| formula | symmetry | case | theory | remark | result | experiment |
|---|---|---|---|---|---|---|
| zinc molybdate (ZnMoO4) | Cmcm, No. 63 | - | TASK | - | theoretical minimum direct band gap 4.364 eV | ZnMoO4 (wolframite, P2/c): band gap = 3.22 eV |
| Rh2Pt5 | C2/m, No. 12 | - | PET-OMAD-S (machine-learned potential) | without LO-TO splitting | highest-frequency Γ mode without LO–TO splitting 203 cm^-1 | - |
| Ag5CoAl4 | P4/mmm | on the lattice of Ir5CoAl4 | DFT (r2SCAN) | doubtful: the cell isn't fully relaxed | density of states N(E) averaged over approximately EF ± 0.2 eV 0.404 states/eV per atom; spin polarisation in the vicinity of the Fermi level -53.22 %; maximum site-projected spin moment 1.659 μB | - |
| RbSc5Te4Se4 | Cm, No. 8 | (001) plane strained biaxially by +3.6% | DFT (LDA) | - | theoretical Eg 0.70 eV | - |
| Pd7PbP2 | I4/mmm, No. 139 | +2.4% biaxial (001) strain at constant perpendicular cell length | rSCAN | doubtful | density of states N(E) averaged over approximately EF ± 0.2 eV 0.470 states/eV per atom | - |
| Hg3Zn5S7Se | P3m1, No. 156 | - | PET-MAD-S 1.6 (machine-learned potential) | - | single-crystal elastic constant C44 19.61 GPa; VRH Poisson's ratio 0.340; polycrystalline longitudinal sound velocity 4.074 km/s; aggregate shear-wave velocity VS 2.007 km/s; Debye temperature from elastic constants 238.5 K | - |
| H5AsCl2 | Imm2, No. 44 | - | SevenNet-l3i5+D3(BJ) (machine-learned potential) | without LO-TO splitting | highest-frequency Γ mode without LO–TO splitting 2162 cm^-1 | - |
| NaAl2S3I | Cm | on the lattice of AgAl2S3I | DFT (r2SCAN) | doubtful | average electron effective mass 0.42 m_e | - |
| Sr3GeO | Pnma, No. 62 | under 6 GPa | DFT-PBEsol | doubtful | E_onset (α = 10 μm⁻¹) 0.588 eV; extinction coefficient at 589 nm 1.922 | - |
| Sn2ZrS4Se2 | C2/m, No. 12 | - | r2SCAN+D3(BJ) | doubtful | average electron effective mass 0.98 m_e | - |
| CrGaBr2F | P4/mmm, No. 123 | ferromagnetic order | RPA@r2SCAN | doubtful: it includes the strain energy of another functional's geometry | ΔHf -1.30 eV/atom | - |
| C20H16Cl4Cu4P4 | P-1, No. 2 | - | HSE06+D3(BJ) | doubtful | harmonic average of the effective mass of holes over crystal directions 4.540 m_e | - |
| LaBi2O4Cl | P4/mmm, No. 123 | - | DFT-PBEsol | - | theoretical minimum direct band gap 1.487 eV | LaBi2O4Cl (P21/c): band gap = 2.79 eV (powder, optical absorption edge) |
| Ba3Au2Zn2P4 | P-3m1, No. 164 | - | DFT (r2SCAN) | - | density of states N(E) averaged over approximately EF ± 0.4 eV 0.147 states/eV per atom | - |
| LuAlSi2 | P-3m1, No. 164 | - | DFT (LDA) | - | density of states N(E) averaged over approximately EF ± 0.2 eV 0.271 states/eV per atom | - |
| Ga4PBi3 | P-43m, No. 215 | - | DFT (LDA) | - | density of states N(E) averaged over approximately EF ± 0.2 eV 0.069 states/eV per atom | - |